delafossite AgTaN2 (R-3m): theory against experiment

Lattice constant a. Measurements give 3.141 Å (powder). Calculations give 3.142 Å with r²SCAN.

Lattice constant c. Measurements give 18.81 Å (powder). Calculations give 18.9 Å with r²SCAN.